Calculated properties

Mg₂La₃AlO₈ (Amm2) / HSE06 hybrid DFT / theoretical bandgap 3.78 eV
HfZrV6Ge4 (Amm2) / HISS / theoretical bandgap 0.00 eV
Li₂SOH₂ (Pm) / AM05 / theoretical bandgap 3.75 eV
Sr₂CoB₂O₆ (C2/m) / OFR2 / theoretical bandgap 1.20 eV; vs measured: band gap = 3.5 eV (powder, UV-vis diffuse reflectance)